Computed values

Compound  Space group  System  Method  Remark  Result  experimental value
AlWZrC  P-3m1  -  r2SCAN  -  volume per atom 15.1 Å^3/atom  -
CdPbTe2  R3m  -  HSE06  -  calculated smallest valence-to-conduction band gap at the same k-point 1.618 eV; directional harmonic mean hole mass ⟨1/m_h*⟩⁻¹ 0.545 m_e  -
MgYSn2  P4/mmm  +0.75% shear strain between [001] and [110]  PET-OMat-S (machine-learned potential)  -  softest optical mode frequency at q = 0 (negative if unstable) 81.26 cm⁻¹  -
ZrLaBa2O6  C2/m  -  PBEsol  -  bulk modulus 110 GPa  -
AlBN2  P-4m2  -  B1WC  -  calculated smallest valence-to-conduction band gap at the same k-point 4.291 eV  -
wurtzite GaN  -  biaxially strained by +2% in the (10-10) plane  PBEsol  without LO-TO splitting  top zone-centre optical mode 648 cm⁻¹  unstrained GaN (P63mc): highest zone-centre phonon = 692 cm⁻¹ (300 K, inelastic x-ray scattering)
CaRuCuSi2  I-4m2  -  MACE-MPA-0 (machine-learned potential)  -  softest optical mode frequency at q = 0 (negative if unstable) 133.4 cm⁻¹  -
GaCuSeTe  I2_12_12_1  biaxially strained by +0.8% in the (100) plane  vdW-DF3-opt2  -  strain-induced change in total energy 0.399 meV per atom; avg. in-plane stress (+ = tension) 0.540 GPa  -
CoRbF6  R-3m  -  PBEsol  -  bulk modulus 16 GPa  -
ordered CaMg1.5Zn0.5  R-3m  -  r²SCAN+D4  -  electronic density of states near the Fermi level (within about 0.2 eV) 0.606 states/eV per atom  -
W4TaN5  Amm2  -  r2SCAN  -  intrinsic resistivity at 300 K 47.7 uOhm cm  -
SnSeS  I2_12_12_1  -  r2SCAN  -  average electronic part of the relative permittivity 5.608; n_∞ (orientational average) 2.368  -
GaBNAs  P-6m2  biaxially strained by -1% in the (0001) plane  LDA  -  strain-induced change in total energy 5.352 meV per atom; avg. in-plane stress (+ = tension) -5.678 GPa  -
Bi2PbCd  I-42d  -  LDA  -  E_f 0.15 eV/atom  -
ordered Sn0.2Ge0.8  R3m  under uniaxial strain of +1.6% in the [0001] direction, other dimensions fixed  HSE06  -  calculated E_gap 0.00 eV  -
SnZnS2  Pmc2_1  -  rVV10  -  E_f -0.60 eV/atom  -
ordered SrSn2Te2.5S0.5  C2/m  -  r2SCAN  without LO-TO splitting  top zone-centre optical mode 223 cm⁻¹  -
ZnHg2MgCd2S6  Cm  -  r2SCAN  doubtful  average electronic part of the relative permittivity 5.928; n_∞ (orientational average) 2.435  -
Sc2AuIn  P4/mmm  -  r²SCAN+SOC  doubtful  ⟨v_F⟩ 3.822 10⁵ m/s  -
ZnRhLa2C  P4/mmm  -  HSE06  without LO-TO splitting  top zone-centre optical mode 680 cm⁻¹  -
PbGeSi3  R3m  -  PET-OMat-S (machine-learned potential)  -  elastic stiffness c44 28.28 GPa; Voigt-Reuss-Hill Poisson ratio ν_VRH 0.263; polycrystalline longitudinal sound velocity 4.530 km/s; transverse sound velocity v_t of the polycrystalline aggregate 2.570 km/s; θ_D from elastic constants 291.4 K  -
TiPdS2  P-6m2  -  PET-OMat-S (machine-learned potential)  -  arithmetic mean of the Voigt and Reuss shear moduli 34.82 GPa; polycrystalline Young's modulus (Hill) 91.17 GPa; elastic stiffness c11 96.52 GPa; elastic stiffness c12 35.90 GPa; elastic stiffness c13 57.78 GPa; elastic stiffness c33 344.2 GPa  -
ordered PtS0.6SeTe0.4  P3m1  at 8 GPa  rVV10  without LO-TO splitting  top zone-centre optical mode 301 cm⁻¹  -
pyrochlore V2Lu2O7  -  under uniaxial strain of +2.4% in the [110] direction, other dimensions fixed  r2SCAN  -  magnetization M 0.18 μ_B/atom  unstrained V2Lu2O7 (pyrochlore, Fd-3m): saturation moment per atom = 0.169 μB (4.2 K)